Task: estimate the PBE result for an isolated sheet of SnVSe$_4$ (uniaxially strained by -1% along a shortest lattice vector).
Answer: density of states N(E) averaged over approximately E$_F$ ± 0.2 eV 0.466 states/eV per atom

Q: What does r2SCAN give for Zn2Hg2Se3Te (Pm) (+2.4% uniaxial strain along [100], other dimensions held)?
A: The elastic strain energy is 4.821 meV atom⁻¹ and the σ$_{uniaxial}$ (tensile > 0) is 2.316 GPa.

Q: What does GFN1-xTB (tight binding) give for karrooite (Ti$_2$MgO$_5$) ((001) biaxial strain, ε = +1.5%)?
A: The volume is 10.1 Å³/atom.
Experiment gives unstrained Ti2MgO5 (Cmcm) a volume of 11.37 Å³/atom (diffraction).

Q: What does PBEsol give for cubic PbCsCl$_3$ (Pm$\bar{3}$m, no. 221)?
A: The computed electronic band gap is 1.84 eV.

Q: What does PET-MAD-S 1.6 (machine-learned potential) give for rhombohedral W$_3$Ti$_5$C$_4$ (R3m, no. 160) ((0001) biaxial strain, ε = +1%)?
A: The volume is 12.9 Å³/atom.

Task: estimate the PBE result for hexagonal GaN (uniaxial strain ε = -1% along [0001]).
Answer: computed E$_g$^dir 2.011 eV
In experiments on unstrained GaN (P63mc), the band gap is 3.39 eV (bulk).

Q: What does PBEsol give for beta-quartz SiO$_2$ (+1.5% (10$\bar{1}$0) biaxial strain, out-of-plane dimension fixed) (remark: doubtful)?
A: The m$_h$* (harmonic average over directions) is 2.749 m0.

Task: estimate the PBEsol result for rhombohedral ordered LiTa$_{0.5}$Nb$_{0.5}$O$_3$ (R3, no. 146) ((10$\bar{1}$0) biaxial strain, ε = +2.25%) (remark: doubtful).
Answer: m$_e$* 2.38 m0

Task: estimate the PBE result for rhombohedral ordered In$_{0.25}$Al$_{0.75}$P (R3m, no. 160).
Answer: density 2.995 g/cm^3, nearest-neighbor distance averaged over all atoms 2.399 angstrom, lattice parameter a 3.969 angstrom, c 38.97 angstrom and average distance from the P site to its 4 nearest neighbors 2.434 angstrom

Task: estimate the optB88-vdW result for trigonal ordered W$_{0.375}$Mo$_{0.625}$N (P3m1, no. 156) ((0001) biaxial strain, ε = +1%) (remark: doubtful: the average over energy may be far from the value at the Fermi level itself, and can even change the other way).
Answer: density of states N(E) averaged over approximately E$_F$ ± 0.4 eV 0.392 states/eV per atom

Q: What does PBE+U give for NaMn2InS4 (I-42m)?
A: The volume is 25.1 Å³/atom.

Task: estimate the PBEsol result for hexagonal SnO$_2$ (P6$_2$22, no. 180) (remark: doubtful).
Answer: m$_h$* (harmonic average over directions) 5.470 m0

Task: estimate the PBEsol result for tetragonal Al$_2$CuTi (P4/mmm, no. 123).
Answer: stiffness matrix element C13 88.96 GPa, stiffness matrix element C33 189.0 GPa, stiffness matrix element C44 102.6 GPa, Drude plasma energy ħω_p averaged over directions 4.510 eV, ω$_p$ (basal plane) 4.182 eV and Drude plasma energy ħω_p along the c axis 5.103 eV

Q: What does PBEsol give for tetragonal SiGe$_2$N$_4$ (I$\bar{4}$2d, no. 122) ((001) biaxial strain, ε = -1.5%)?
A: The strain along the (001) plane normal is 1.704 %.

Task: estimate the PBE result for trigonal ordered Hg$_{0.5}$Zn$_{0.5}$S (P3m1, no. 156) (uniaxial strain ε = -1.6% along [0001]).
Answer: average transverse strain 0.509 %

Task: estimate the bond-order (force field) result for tetragonal Cd$_3$SeTe$_2$ (I$\bar{4}$m2, no. 119) (at p = 1.5 GPa).
Answer: volume 30.7 Å³/atom

Q: What does PBEsol give for orthorhombic ordered Sc$_{0.5}$In$_{0.25}$Al$_{0.25}$N (Pmmm, no. 47) (at p = 20 GPa)?
A: The volume is 10.0 Å³/atom.

Q: What does PBEsol give for rhombohedral In$_3$ScO$_6$ (R3, no. 146) ((0001) biaxial strain, ε = -1.5%)?
A: The strain along the (0001) plane normal is 1.638 %.

Task: estimate the r2SCAN+SOC result for monoclinic ordered In$_{0.4}$Ga$_{0.6}$Sb (C2, no. 5) (remark: without LO-TO splitting).
Answer: highest optical phonon frequency at Γ 212 1/cm

Q: What does PBEsol give for monoclinic ordered Ta$_{0.5}$Nb$_{0.5}$Re (C2/m, no. 12)?
A: The average distance from the Re site to its 8 nearest neighbors is 2.742 angstrom.

Q: What does LDA give for rhombohedral TiBaO$_3$?
A: The volume is 12.4 Å³/atom.
Experiment gives TiBaO3 (R3m) a volume of 12.85 Å³/atom (diffraction).

Q: What does GFN1-xTB (tight binding) give for nantokite (CuCl) ((110) biaxial strain, ε = -1.5%)?
A: The volume is 20.6 Å³/atom.
In experiments on unstrained CuCl (F-43m), the volume is 19.90 Å³/atom (diffraction).

Q: What does PBE give for rock-salt TiC (uniaxial strain ε = +2% along [001]) (remark: without LO-TO splitting)?
A: The highest optical phonon frequency at Γ is 521 1/cm.

Task: estimate the TASK result for defect chalcopyrite CdAl2S4 (I-4) (at 6 GPa).
Answer: m$_h$* (harmonic average over directions) 0.583 m0

Task: estimate the r2SCAN result for tetragonal AlGa$_2$P$_3$ (I$\bar{4}$m2, no. 119) ((001) biaxial strain, ε = -2.4%).
Answer: elastic strain energy 11.55 meV atom⁻¹ and average of the two in-plane principal stresses (tension taken as positive) -3.790 GPa

Task: estimate the PBEsol result for monoclinic B$_4$N$_3$P (Cm, no. 8).
Answer: minimum distance from P to its nearest neighbors 1.798 angstrom and d$_{max}$ from P to its first coordination shell 1.858 angstrom

Task: estimate the r2SCAN result for trigonal RuTa$_4$S$_8$ (P$\bar{3}$m1, no. 164).
Answer: density of states N(E) averaged over approximately E$_F$ ± 0.4 eV 0.453 states/eV per atom

Task: estimate the PBE result for rhombohedral Co$_2$Mn$_3$O$_5$ (R$\bar{3}$m, no. 166) (-2.25% (11$\bar{2}$0) biaxial strain, out-of-plane dimension fixed).
Answer: density of states N(E) averaged over approximately E$_F$ ± 0.2 eV 0.809 states/eV per atom, spin polarization P close to the Fermi level -15.17 %, maximum site-projected spin moment 4.139 Bohr magnetons, elastic strain energy 9.554 meV atom⁻¹ and average of the two in-plane principal stresses (tension taken as positive) -7.172 GPa

Task: estimate the PBEsol result for inverse Heusler AlCoMn$_2$ (F$\bar{4}$3m, no. 216) ((001) biaxial strain, ε = +2.4%) (remark: doubtful).
Answer: volume 11.6 Å³/atom

Task: estimate the PBE+U result for tetragonal Co$_2$LuNaF$_8$ (I422, no. 97).
Answer: net spin moment 0.00 μB/atom

Task: estimate the PBEsol result for rhombohedral Al$_6$GaSb$_7$ (R3m, no. 160) (remark: doubtful: it includes the strain energy of another functional's geometry).
Answer: formation energy -0.09 eV per atom

Q: What does PET-OMat-S (machine-learned potential) give for CsKCr4As4 (C2/m) (at 3 GPa)?
A: The volume is 19.9 Å³/atom.